| formula | space group | case | lab value | functional | volume [Å^3/atom] |
|---|---|---|---|---|---|
| ZrWMo4N6 | P3m1 | at 8 GPa | - | PET-OMat-S (machine-learned potential) | 10.2 |
| YLuAl2O6 | P-3m1, No. 164 | - | - | SevenNet-l3i5 (machine-learned potential) | 11.7 |
| ZnSn3O4 | I4mm, No. 107 | -1% uniaxial strain along [001] | - | SevenNet-l3i5+D3(BJ) (machine-learned potential) | 17.2 |
| Ti | Fm-3m | - | Ti (P63/mmc): volume 17.64 Å³/atom (diffraction) | CHGNet 0.3.0 (machine-learned potential) | 17.4 |